DFT results

SrLiBi (P-6m2) was studied in AM05, where its volume equals 29.8 Å³/atom.
Within PET-OMat-S (machine-learned potential), Ba<sub>4</sub>CaTe<sub>5</sub> (I4/mmm, #139) is found to have a volume of 42.5 Å³/atom.
Within DFT (PBEsol), Mo<sub>2</sub>CuNi (Pmm2, #25) is found to have a volume of 13.0 Å³/atom.
Si<sub>3</sub>GeO<sub>8</sub> (Pmmm, #47) was studied in DFT (PBEsol), where its volume equals 8.2 Å³/atom.
Within SevenNet-l3i5 (machine-learned potential), MgScCu<sub>2</sub> (Fm-3m, #225) ((111) biaxial strain, ε = -2%) is found to have a volume of 15.8 Å³/atom.
In<sub>3</sub>Al<sub>2</sub>P<sub>4</sub>Sb (R3m, #160) was studied in WC, where its volume equals 25.5 Å³/atom.
Within r2SCAN+SOC, Zr<sub>3</sub>Ti<sub>5</sub>N<sub>4</sub> (Imm2, #44) is found to have a volume of 13.7 Å³/atom.
Within DFT (PBEsol), Nb<sub>7</sub>Ta (I4/mmm, #139) is found to have a volume of 17.5 Å³/atom.
HfV3Si2C6 (P3m1) was studied in SOGGA11, where its volume equals 11.9 Å³/atom.
CaAg<sub>2</sub>Sn<sub>2</sub> (Fmmm, #69) was studied in DFT (PBEsol), where its volume equals 23.8 Å³/atom.
Within DFT (PBEsol), LuAl (Pm-3m) (+0.8% uniaxial strain along [001]) is found to have a volume of 20.9 Å³/atom.
Within r2SCAN+D3(BJ), KLaSi<sub>2</sub>O<sub>6</sub> (Fm-3m, #225) is found to have a volume of 9.7 Å³/atom.
Cs<sub>2</sub>Sb<sub>2</sub>STe<sub>3</sub> (P1, #1) was studied in AM05, where its volume equals 45.6 Å³/atom.
NbZr2TiN4 (Pmm2) was studied in MS2, where its volume equals 11.0 Å³/atom.
Within HSE06 hybrid DFT, Mo2AsP (Imm2) is found to have a volume of 15.0 Å³/atom.
Within BEEF-vdW, AgCu<sub>8</sub> (I4/mmm, #139) ((001) biaxial strain, ε = +2.4%) is found to have a volume of 13.2 Å³/atom.
Ni<sub>3</sub>SnN (Pm-3m, #221) was studied in optB88-vdW, where its volume equals 12.1 Å³/atom.
Within DFT (PBEsol), LiNbO3-type ZnGeO<sub>3</sub> is found to have a volume of 9.6 Å³/atom.
In the lab, unstrained VPt2 (Immm) shows a volume of 14.39 Å³/atom (diffraction). MoPt2-type VPt2 (Immm) (-0.75% biaxial strain in the (010) plane) was studied in MEAM (force field), where its volume equals 14.3 Å³/atom.
ScGaAlN<sub>3</sub> (I4mm, #107) was studied in r2SCAN meta-GGA, where its volume equals 9.8 Å³/atom.
Within PET-OMat-S (machine-learned potential), Pt<sub>3</sub>Rh (Pm-3m, #221) is found to have a volume of 15.2 Å³/atom.
SrCaMgS<sub>3</sub> (C2/c, #15) was studied in DFT-LDA, where its volume equals 21.5 Å³/atom.
Within rVV10, In2Ga2TeS5 (Cm) is found to have a volume of 25.0 Å³/atom.
Within DFT (PBEsol), Mg2Zn2STe3 (Pmm2) (+1% uniaxial strain along [100]) is found to have a volume of 28.0 Å³/atom.
Within SCAN+rVV10, Li<sub>4</sub>ZrS<sub>4</sub> (I-42m, #121) is found to have a volume of 21.5 Å³/atom.
Within HSE06 hybrid DFT, PbSi<sub>3</sub>C<sub>3</sub>Sn (Pm, #6) is found to have a volume of 15.6 Å³/atom.
Ga2Al2N3As (P3m1) (at 5 GPa) was studied in DFT (PBEsol), where its volume equals 12.7 Å³/atom.
Experiment gives NiMn (Pm-3m) a volume of 13.23 Å³/atom (diffraction). Within BLYP, B2 NiMn (Pm-3m, #221) is found to have a volume of 13.0 Å³/atom.
Within PET-MAD-S 1.6 (machine-learned potential), Al<sub>4</sub>AsSbBi<sub>2</sub> (P2/m, #10) is found to have a volume of 23.4 Å³/atom.
SrYAuS<sub>3</sub> (Cmcm, #63) was studied in DFT (PBEsol), where its volume equals 21.9 Å³/atom.
InAl3P3As (Amm2) was studied in r2SCAN meta-GGA, where its volume equals 22.3 Å³/atom.
Measurements on unstrained Fe3Ge (P63/mmc) find a volume of 12.21 Å³/atom (diffraction). Fe<sub>3</sub>Ge (Pm-3m, #221) ((001) biaxial strain, ε = +0.8%) was studied in mBEEF, where its volume equals 12.0 Å³/atom.